Within PET-OMat-S (machine-learned potential), molybdenum monophosphide (MoP) (space group P63/mmc, hexagonal) is found to have a volume of 14.5 A^3/atom. As measured, MoP (P-6m2) has a volume of 14.35 Å³/atom (diffraction).